DFT results

When ThSb2 in P4/nmm, tetragonal is calculated with r2SCAN, the density is 8.823 g/cm³, the mean distance to the nearest neighbour is 3.187 Å, the lattice constant a is 4.407 Å, the lattice constant c is 9.218 Å and the mean distance from the Sb site to its first shell of neighbours is 3.241 Å. In experiments on it, a = 4.353, c = 9.172 Å (Cu2Sb type (C38), X-ray diffraction).

When TiMoCo6 in P-6m2, hexagonal (under biaxial strain of +1.2% in the (0001) plane) is calculated with r2SCAN, the density of states within about 0.2 eV of the Fermi level is 0.824 states/eV per atom, the energy relative to the unstrained cell is 5.461 meV/atom and the mean in-plane stress, positive in tension is 6.184 GPa.

When NbRuAl2 in I-4m2, tetragonal is calculated with PBE, the density of states within about 0.2 eV of the Fermi level is 0.533 states/eV per atom and the mean Fermi velocity is 3.737 10⁵ m/s.

We ran PET-OMAD-S (machine-learned potential) on Al3P2As in P3m1 and found that its volume is 21.2 Å³/atom.

We ran GFN1-xTB (tight binding) on CuAu-I Al0.5Ga0.5As (+1% strain along [100], no Poisson relaxation) and found that its energy relative to the unstrained cell is 0.737 meV/atom and its uniaxial stress, positive in tension is 1.027 GPa.

When Ni2In-type Mn2Sn is calculated with RPBE (remark: doubtful: it includes the strain energy of another functional's geometry), the energy of formation is 0.18 eV/atom.

We ran r2SCAN on a 2D sheet of SnO (uniaxially strained by +1.5% along a shortest lattice vector) and found that its theoretical smallest direct gap is 3.652 eV.

We ran rigid-ion Morse (force field) on MgSiO3 in C2/m, monoclinic (+0.75% [010] uniaxial strain) and found that its volume is 10.2 Å³/atom. When unstrained MgSiO3 (Pbca) is measured, the volume is 10.41 Å³/atom (diffraction).